First-principles data

formula & space group & case & method & remark & result & expt. \\
\hline
Ge$_2$As$_2$Te$_5$ & P-3m1, trigonal & (0001) plane strained biaxially by +2.4% & rVV10 & - & energy relative to the unstrained cell 7.948 meV/atom; mean in-plane stress, positive in tension 1.779 GPa & - \\
SnPtS$_3$Se & - & two-dimensional crystal, uniaxial strain ε$_{xx}$ = +6%, x ∥ shortest lattice vector & PBE0@PBE & doubtful & ionization energy 7.32 eV & - \\
AgAlSeS & I2$_1$2$_1$2$_1$, orthorhombic & -3% biaxial strain in (001), no Poisson relaxation & PBEsol & - & energy relative to the unstrained cell 20.59 meV/atom; mean in-plane stress, positive in tension -5.088 GPa & - \\
TlGaSeTe & Fmmm, orthorhombic & - & HSE06@PBE & - & calculated smallest direct gap 0.639 eV & - \\
SrCaRu$_2$O$_6$ & Imm2, orthorhombic & - & r2SCAN & - & formation energy -2.08 eV/atom & - \\
half-Heusler HoPtSb & - & - & PET-OMat-S (machine-learned potential) & - & lowest optical phonon at the zone centre (negative if imaginary) 124.1 cm⁻¹ & - \\
copper gallium disulfide & P4/mmm, tetragonal & +1% uniaxial strain parallel to [001] & CHGNet 0.3.0 (machine-learned potential) & - & volume 16.5 Å³/atom & unstrained CuGaS2 (I-42d): volume = 18.72 Å³/atom (diffraction) \\
InSbPAs & Pmm2, orthorhombic & (010) plane strained biaxially by +1.5% & PBE & - & volume 25.1 Å³/atom & - \\
LiCo$_2$GaO$_4$ & C2/m, monoclinic & (001) plane strained biaxially by +2% & r2SCAN & - & energy relative to the unstrained cell 6.190 meV/atom; mean in-plane stress, positive in tension 4.595 GPa & - \\
Ti$_4$GaAl$_3$ & Pmmm, orthorhombic & - & r2SCAN & - & calculated band gap 0.00 eV & - \\
2H-SiGe & - & - & PBEsol & - & lowest optical phonon at the zone centre (negative if imaginary) 65.71 cm⁻¹ & - \\
zinc-blende cadmium(II) sulfide & F-43m, cubic & - & HSE06@PBE & - & calculated band gap 2.04 eV & band gap = 2.42 eV (sphalerite, 298 K) \\
Pt$_3$IrGe$_2$Si$_2$ & Pm, monoclinic & +3% biaxial strain in (010), no Poisson relaxation & PBEsol & - & mean distance to the nearest neighbour 2.463 Å; shortest distance from Ir to its first shell of neighbours 2.418 Å; longest distance from Ir to its first shell of neighbours 3.070 Å & - \\
Na$_4$Zn$_4$AsP$_3$ & P-43m, cubic & - & r2SCAN & - & volume 19.1 Å³/atom & - \\
La$_3$Al$_3$N$_2$O$_6$ & Cm, monoclinic & -1.5% uniaxial strain parallel to [010] & PBEsol & - & calculated smallest direct gap 2.544 eV & - \\
AuCu$_6$ & R-3m, rhombohedral & -1.5% uniaxial strain parallel to [0001] & PBEsol & - & lattice constant a 2.645 Å; lattice constant c 42.74 Å; density 11.12 g/cm³; mean distance to the nearest neighbour 2.501 Å; shortest distance from Au to its first shell of neighbours 2.645 Å; longest distance from Au to its first shell of neighbours 2.709 Å & - \\
ZrTiGe$_2$ & Amm2, orthorhombic & - & LDA & - & density of states within about 0.2 eV of the Fermi level 0.421 states/eV per atom & - \\
ZrFe$_6$Sn$_6$ & P6/mmm, hexagonal & - & PBE & - & lattice constant a 5.369 Å; lattice constant c 8.918 Å & - \\
AuBe5-type ZrCu$_5$ & - & - & LDA & - & density of states within about 0.2 eV of the Fermi level 0.561 states/eV per atom & - \\
4H-carborundum & P6$_3$mc, hexagonal & - & HSEsol & - & calculated band gap 3.10 eV & band gap = 3.26 eV (4H, 300 K) \\
InGaSe$_2$ & I222, orthorhombic & - & PBEsol & - & volume 24.3 Å³/atom & - \\
MgH2 & P42/mnm & at 16 GPa & HSE06@PBE & - & calculated smallest direct gap 5.985 eV & - \\
PtCuNi & F-43m, cubic & - & MACE-MPA-0 (machine-learned potential) & - & lowest optical phonon at the zone centre (negative if imaginary) 135.1 cm⁻¹ & - \\
antiperovskite lithium oxide bromide & - & - & PBEsol & without LO-TO splitting & highest zone-center phonon frequency 473 cm-1 & - \\